DFT results

Formula & Symmetry & System & Theory & Remark & Result & measured \\
\hline
TaVO5 & P2/m & at 10 GPa & DFT-LDA & - & volume 11.1 Å³/atom & TaVO5 (Pnma) at ambient pressure: volume = 16.19 Å³/atom (diffraction) \\
orthorhombic CaO$_{6}$PbTi$_{2}$ & Pmm2, #25 & - & DFT (PBE) & doubtful: it includes the strain energy of another functional's geometry & energy of formation -2.73 eV/atom & - \\
2H-Si$_{0.5}$Ge$_{0.5}$ & - & +1.2% (11$\bar{2}$0) biaxial strain & DFT (PBEsol) & - & lowest optical phonon at the zone centre (negative if imaginary) 68.36 cm⁻¹ & - \\
monoclinic ordered Ge$_{0.125}$Si$_{0.875}$ & Pm, #6 & - & r2SCAN meta-GGA & - & density 2.735 g/cm³; mean distance to the nearest neighbour 2.357 Å; lattice constant a 6.369 Å; lattice constant b 3.850 Å; lattice constant c 6.667 Å; β of the conventional cell 90.00 ° & - \\